First-principles data

At the HSE03 level, the (100) surface plane of ZrTiO4 (zirconium titanate) [I-4m2] (thickness t = 5.8 Å) shows a calculated band gap of 3.91 eV. In experiments on bulk ZrTiO4 (alloy, Pbcn), the band gap is 3.65 eV (diffuse reflectance at room temperature). According to PBEsol, Y3TlZnP4 [P-43m] has a calculated band gap of 0.89 eV. According to PBE, the (001) surface plane of cubic titanium disulfide [Fd-3m] (thickness t = 9.6 Å) has a calculated band gap of 0.20 eV. Experimentally, bulk TiS2 (1T, P-3m1) has a band gap of 0.17 eV. At the r²SCAN level, the (101) surface plane of defect stannite zinc thiogallate (thickness t = 4.6 Å) shows a calculated band gap of 2.48 eV.